How well do first-principles methods describe PuIr2 (Fd-3m)?

Lattice constant a. Measurements give 7.531 Å (cubic Laves phase (MgCu2 type)). Calculations give 7.478 Å with PBEsol.

Formation energy. Experiment gives -195 kJ/mol, or -0.675 eV/atom (formation enthalpy, 298 K, Knudsen effusion mass spectrometry). Calculations give -0.699 eV/atom with r²SCAN.

Volume. Experiment gives 17.66 Å³/atom (diffraction) and 17.70 Å³/atom (diffraction). Calculations give 18.02 Å³/atom with r²SCAN.